1. Pt₃HgIn₂ (space group P4/mmm): DFT-r2SCAN mean atomic volume 17.8 Å³ per atom
2. C28H14Cl2N4 (space group P-1), +0.75% biaxial strain in the (001) plane: rVV10 mean atomic volume 10.7 Å³ per atom [lab value: unstrained C28H14Cl2N4 (P-1): volume = 11.19 Å³/atom (274 K, diffraction)]
3. GeI₃ (space group R-3): MACE-MPA-0+D3(BJ) (machine-learned potential) mean atomic volume 41.2 Å³ per atom
4. CrRuFe₂ (space group P4/mmm), under uniaxial strain of +2.4% in the [110] direction: SevenNet-l3i5 (machine-learned potential) mean atomic volume 11.8 Å³ per atom
5. Zn3InAlSe6 (space group R3), +1.5% biaxial strain in the (0001) plane: MACE-MPA-0 (machine-learned potential) mean atomic volume 26.3 Å³ per atom
6. Sc₆TeSe (space group Amm2), under biaxial strain of +3% in the (001) plane: DFT-r2SCAN mean atomic volume 23.4 Å³ per atom
7. C₆H₁₂N₂O₄ (space group P-1): rVV10 mean atomic volume 8.0 Å³ per atom [lab value: volume = 8.17 Å³/atom (120 K, diffraction)]
8. Hf₂FeAl (space group P4/mmm): DFT-PBEsol mean atomic volume 16.7 Å³ per atom
9. Y₄LuP₅ (space group I4/m): DFT-r2SCAN mean atomic volume 22.6 Å³ per atom
10. Ti₂Mo₂Ru (space group I4/mmm): MACE-MPA-0 (machine-learned potential) mean atomic volume 15.5 Å³ per atom
11. La3Au3AsP2H3 (space group R3): SCAN mean atomic volume 17.8 Å³ per atom
12. Na₂AgAsS₄ (space group I-4): PET-MAD-S 1.6 (machine-learned potential) mean atomic volume 23.1 Å³ per atom